DFT-PBEsol run on B1 NaI, uniaxial strain ε = -3% along [111] (remark: doubtful) finished: lowest q = 0 optical phonon frequency ν_opt (minus sign if imaginary) = 128.0 cm-1
DFT-PBEsol run on rhombohedral LaAlO3 (R-3c) finished: lowest q = 0 optical phonon frequency ν_opt (minus sign if imaginary) = 25.85 cm-1, ⟨ε_∞⟩ = 4.755 [lab value: electronic permittivity = 4.51 (perovskite, single crystal, FTIR reflectivity with factorized TO-LO fit)]
MACE-MPA-0 (machine-learned potential) run on Al4CuAg (No. 123) finished: lowest q = 0 optical phonon frequency ν_opt (minus sign if imaginary) = 74.18 cm-1
DFT-PBE run on SrFCl (No. 129), at the lattice parameters of SrFBr finished: lowest q = 0 optical phonon frequency ν_opt (minus sign if imaginary) = 84.10 cm-1, ⟨ε_∞⟩ = 2.723, polarization-averaged long-wavelength refractive index = 1.650, refractive index difference n_e − n_o = -0.032 [lab value: unstrained SrFCl (P4/nmm): electronic permittivity = 2.645 (along c), refractive index = 1.627 (at 589 nm, least principal value)]
DFT-PBE run on CsBiF6 (R-3) finished: lowest q = 0 optical phonon frequency ν_opt (minus sign if imaginary) = 47.94 cm-1, ⟨ε_∞⟩ = 2.197, polarization-averaged long-wavelength refractive index = 1.482, refractive index difference n_e − n_o = 0.010
PET-OMat-S (machine-learned potential) run on CoCu2Ag (No. 187) finished: lowest q = 0 optical phonon frequency ν_opt (minus sign if imaginary) = 54.16 cm-1
DFT-r2SCAN run on anatase-type SnO2, (001) biaxial strain, ε = +1.2% finished: lowest q = 0 optical phonon frequency ν_opt (minus sign if imaginary) = 150.6 cm-1, ⟨ε_∞⟩ = 3.809, polarization-averaged long-wavelength refractive index = 1.952 [lab value: unstrained SnO2 (P42/mnm): refractive index = 2.09 (at 589 nm); unstrained SnO2 (rutile, P42/mnm): electronic permittivity = 4 (directional average)]
DFT-r2SCAN run on HgCdSe2 (P3m1), on the lattice of HgMgSe2 finished: lowest q = 0 optical phonon frequency ν_opt (minus sign if imaginary) = 17.98 cm-1
DFT-PBEsol run on CdKSb (No. 129), +1.5% uniaxial deformation along [110], cell otherwise fixed (remark: doubtful) finished: lowest q = 0 optical phonon frequency ν_opt (minus sign if imaginary) = 35.48 cm-1
DFT-PBEsol run on ZnCdTe2 (No. 160) finished: lowest q = 0 optical phonon frequency ν_opt (minus sign if imaginary) = 33.72 cm-1
DFT-PBEsol run on BaSeO3 (No. 11) finished: lowest q = 0 optical phonon frequency ν_opt (minus sign if imaginary) = 67.86 cm-1, ⟨ε_∞⟩ = 3.525, polarization-averaged long-wavelength refractive index = 1.877
PET-MAD-S 1.6 (machine-learned potential) run on CdGeCS (No. 25) finished: lowest q = 0 optical phonon frequency ν_opt (minus sign if imaginary) = 95.59 cm-1
DFT (LDA) run on orthorhombic GeS (Pnma), +1.2% biaxial strain in the (100) plane finished: lowest q = 0 optical phonon frequency ν_opt (minus sign if imaginary) = 51.40 cm-1
PET-OMat-S (machine-learned potential) run on Fe2AsSb (No. 38) finished: lowest q = 0 optical phonon frequency ν_opt (minus sign if imaginary) = 46.05 cm-1
DFT-PBE run on BiLiO3 (No. 167), at the lattice parameters of LiNbO3 finished: lowest q = 0 optical phonon frequency ν_opt (minus sign if imaginary) = -249.8 cm-1
DFT-PBE run on Cu3Au-type Ir3Hf finished: lowest q = 0 optical phonon frequency ν_opt (minus sign if imaginary) = 126.8 cm-1
DFT-PBE run on AlGaAsSb (No. 160), at the lattice parameters of GaAlPSb finished: lowest q = 0 optical phonon frequency ν_opt (minus sign if imaginary) = 49.79 cm-1
DFT-PBE run on CdHg2Te3 (C2), +1.5% uniaxial strain along [100] finished: lowest q = 0 optical phonon frequency ν_opt (minus sign if imaginary) = 17.43 cm-1
DFT-PBE run on CuAl (No. 123) finished: lowest q = 0 optical phonon frequency ν_opt (minus sign if imaginary) = 213.6 cm-1
PET-OMat-S+D3(BJ) (machine-learned potential) run on InCuF4 (No. 12), (001) biaxial strain, ε = -1.6% finished: lowest q = 0 optical phonon frequency ν_opt (minus sign if imaginary) = 14.27 cm-1
PET-OMAD-S (machine-learned potential) run on Mo6GaAs (Pm-3) finished: lowest q = 0 optical phonon frequency ν_opt (minus sign if imaginary) = 133.6 cm-1
GFN1-xTB (tight binding) run on Al5P2As2Sb (No. 119) finished: lowest q = 0 optical phonon frequency ν_opt (minus sign if imaginary) = 10.53 cm-1
rVV10 run on MoWTe4 (No. 187), uniaxial strain ε = +0.8% along [1-100] finished: lowest q = 0 optical phonon frequency ν_opt (minus sign if imaginary) = 21.76 cm-1
PET-OMat-S (machine-learned potential) run on AlIn3As4 (No. 8) finished: lowest q = 0 optical phonon frequency ν_opt (minus sign if imaginary) = 42.92 cm-1